First-principles data

orthorhombic AgNaTe in No. 62; r2SCAN; formation enthalpy: -0.66 eV/atom
MgTe in P4/nmm; HSE06+D3; formation enthalpy: -0.91 eV/atom [measured: MgTe (P63mc): formation enthalpy = -208 kJ/mol (powder, tabulated experimental enthalpy)]
monoclinic CuSi2P3 in No. 9; a calculation of effective masses (r2SCAN on HSE06+D3's structure, without spin-orbit coupling); hole effective mass in the lightest direction: 0.28 mₑ; hole effective mass in the heaviest direction: 6.29 mₑ; VB1–VB2 splitting at the VBM: 0.91 eV; minimum energy separation to the next conduction band for states near the CBM: 0.72 eV; closest approach in energy of the top valence band to the next lower band around the VBM: 0.23 eV; r2SCAN mean effective mass m* of the heavier carrier type: 0.59 mₑ
monoclinic PbGeBr2Cl2 in No. 11; rev-vdW-DF2; magnetization M: 0.00 Bohr magnetons per atom